NiPtSi$_{2}$(010) slab (Pmn2$_{1}$), 16.2 Å thick layer
functional: r2SCAN meta-GGA
remark: doubtful: it includes the strain energy of another functional's geometry
surface energy: 1.95 J/m^2

GeTiO3 (R-3), sheet, 2 layers
functional: HSE06 hybrid DFT
VBM depth below vacuum: 5.86 eV

fluorite-type niobium dihydride (Fm-3m), neutral vacant H site, 24-atom simulation cell
functional: DFT (PBEsol)
N(E) within ~0.4 eV of E$_{F}$: 0.355 states/eV per atom

scandium monogermanide (Cmcm)
functional: DFT (PBE)
N(E) within ~0.2 eV of E$_{F}$: 0.504 states/eV per atom
average Fermi velocity: 4.403 10⁵ m/s

Mn$_{2}$CaGe$_{2}$(100) slab (I4/mmm), 7.9 Å thick layer
functional: DFT (PBEsol)
surface energy: 1.62 J/m^2

GaAlFeMnF$_{10}$ (Cm)
functional: SevenNet-l3i5 (machine-learned potential)
atomic volume: 13.0 Å^3/atom

WNbSi$_{4}$, (010)-oriented slab, approximately 12 Å in thickness, {001}-oriented in the parent tetragonal frame, arsenic in place of the outermost silicon
functional: DFT (PBEsol)
work function: 4.78 eV

ordered GaSe$_{0.5}$S$_{0.5}$ (C2/m), 2D sheet, 2L
functional: rev-vdW-DF2
electron band mass: 0.17 m_0

Ge$_{5}$Si (Imm2)
functional: PET-MAD-S 1.6 (machine-learned potential)
formation energy: 0.00 eV atom⁻¹

ordered Na$_{0.5}$Li$_{0.5}$Nb$_{2}$O$_{5}$ (C2/m)
functional: DFT (PBEsol)
mass density: 4.828 g/cm³
average nearest-neighbour interatomic distance: 2.067 Å
cell parameter a: 8.099 Å
b: 7.793 Å
lattice parameter c: 6.447 Å
β (conventional cell): 108.3 degrees

ordered WTe$_{1.5}$S$_{0.5}$, 2D sheet
functional: DFT-LDA
remark: doubtful: it includes the strain energy of another functional's geometry
formation energy: -0.22 eV atom⁻¹

ordered Sc$_{0.5}$In$_{0.5}$N (P3m1)
functional: r2SCAN meta-GGA
remark: doubtful
harmonic average of the effective mass of holes over crystal directions: 0.577 m_0

BaSrZrPbO6 (P42/mmc)
functional: DFT (PBEsol)
electron band mass: 0.30 m_0

boron nitride (P-6m2), neutral native N interstitial, 36-atom simulation cell
functional: rev-vdW-DF2
calculated maximum gap around the Fermi energy: 3.764 eV
calculated ε(lowest unoccupied) − ε(highest occupied): 0.000 eV
expt.: undoped BN (P-6m2): optical gap = 6.04 eV (deep-UV cryogenic micro-photoluminescence of the exciton)

PbGe$_{3}$Se$_{4}$, 2D sheet
functional: PET-OMAD-S (machine-learned potential)
ΔE$_{mix}$ vs. isostructural 2D GeSe and 2D PbSe: 17.74 meV atom⁻¹

ordered BaSi$_{1.5}$Ge$_{0.5}$ (Imm2)
functional: DFT (PBEsol)
formation energy: -0.42 eV atom⁻¹

In$_{4}$CdAs$_{4}$S (R3m)
functional: PET-OMAD-S (machine-learned potential)
atomic volume: 27.6 Å^3/atom

Mo$_{6}$C$_{5}$ (C2/m)
functional: PET-OMAD-S (machine-learned potential)
softest optical mode frequency at q = 0 (negative if unstable): 115.5 cm⁻¹

Nb$_{2}$TaC$_{3}$(001) slab (I4/mmm), 20.2 Å thick layer
functional: WC
remark: doubtful: it includes the strain energy of another functional's geometry
surface energy: 1.72 J/m^2

RuTiTaHfO$_{8}$ (P-1)
functional: SevenNet-0 (machine-learned potential)
bulk modulus K: 210 GPa

stannic sulfide (Fd-3m)
functional: HSE06@PBE
calculated minimum direct band gap: 2.095 eV
expt.: SnS2 (CdI2 type, P-3m1): smallest direct gap = 2.88 eV (single crystal, forbidden direct transitions, optical absorption)

Mg2CdZn3O6 (Cm), neutral O vacancy (site 6 of 6), 24-atom cell
functional: AM05
calculated maximum gap around the Fermi energy: 0.754 eV
calculated ε(lowest unoccupied) − ε(highest occupied): 0.754 eV

strontium metaplumbate (Cmcm)
functional: DFT (PBE)
remark: doubtful
harmonic average of the effective mass of holes over crystal directions: 1.847 m_0

BiSb$_{3}$Se$_{3}$Te$_{3}$ (P1), neutral vacant Te site (next to 1 Bi and 2 Sb), 30-atom simulation cell
functional: DFT (PBE)
mean outward displacement of first-shell atoms from the defect site: -0.065 Å
displacement d$_{max}$ of the most displaced host atom: 0.228 Å